DFT results

Calculations on Al3AsSb2 (I-4m2) (biaxially strained by -3.6% in the (001) plane) with DFT-r2SCAN yield a volume per atom of 26 Å3/atom. With DFT-r2SCAN, we obtain for SnSi4Ge3C2 (Imm2) a volume per atom of 17 Å3/atom. In experiments on CaMg2Sb2 (P-3m1), the volume is 28.51 Å³/atom (diffraction). Calculations on CaMg2Sb2 (C2/m) with DFT-PBEsol yield a volume per atom of 28 Å3/atom. Calculations on ordered Si0.5Ge2.5Sb4 (Cc) with PET-MAD-S 1.6 (machine-learned potential) yield a volume per atom of 31 Å3/atom. With rev-vdW-DF2, we obtain for Cs4Au2PAs (Amm2) a volume per atom of 36 Å3/atom. Calculations on Cs5AgCl4 (I4/mmm) (under uniaxial strain of +0.8% in the [001] direction) with DFT-r2SCAN yield a volume per atom of 45 Å3/atom. With optB88-vdW, we obtain for Ti3Ir2CoAl3 (P-62m) a volume per atom of 15 Å3/atom. With LAK, we obtain for half-Heusler MgPtSb (F-43m) a volume per atom of 21 Å3/atom. Experiment gives unstrained ZrO (Fm-3m) a volume of 12.33 Å³/atom (diffraction). With PET-MAD-S 1.6 (machine-learned potential), we obtain for hexagonal zirconium(II) oxide (under uniaxial strain of -0.8% in the [1-100] direction) a volume per atom of 13 Å3/atom. With DFT-PBEsol, we obtain for ordered Hg0.5Mg0.5Se (Pmc21) a volume per atom of 27 Å3/atom. Calculations on Ga3BP4 (P-4m2) (biaxially strained by +2.25% in the (001) plane) with DFT-r2SCAN yield a volume per atom of 18 Å3/atom. With DFT-PBEsol, we obtain for WRh3Al4 (Pmmm) a volume per atom of 14 Å3/atom. With PET-OMAD-S (machine-learned potential), we obtain for Al4P2AsSb (R3m) (-1.5% biaxial strain in the (0001) plane) a volume per atom of 22 Å3/atom. With rVV10, we obtain for VZrS3Se (Cm) a volume per atom of 21 Å3/atom. With DFT (LDA), we obtain for Pb5S2Se2Te (R3m) a volume per atom of 27 Å3/atom. Calculations on BiNO2F6 (Cmmm) with rVV10 yield a volume per atom of 14 Å3/atom. Measurements on BI3 (P63/m) find a volume of 38.96 Å³/atom (diffraction). With rVV10, we obtain for BI3 (P63/m) a volume per atom of 37 Å3/atom. With rVV10, we obtain for zirconium(IV) selenide (R-3m) a volume per atom of 27 Å3/atom. Calculations on MoAl2 (Cmmm) with SevenNet-l3i5 (machine-learned potential) yield a volume per atom of 15 Å3/atom. Calculations on CdMg2Cu2 (I4/mmm) with DFT-HSE06 yield a volume per atom of 19 Å3/atom. Calculations on CaCu3Si (I4mm) with DFT-HSE06 yield a volume per atom of 17 Å3/atom. Calculations on HfIn3N4 (Pm-3m) (biaxially strained by -0.8% in the (110) plane) with GFN1-xTB (tight binding) yield a volume per atom of 14 Å3/atom. Calculations on PdPt3Te4 (C2/m) with DFT-r2SCAN yield a volume per atom of 22 Å3/atom. With vdW-DF3-opt2, we obtain for BaSrZn2Sn2 (P-3m1) a volume per atom of 29 Å3/atom.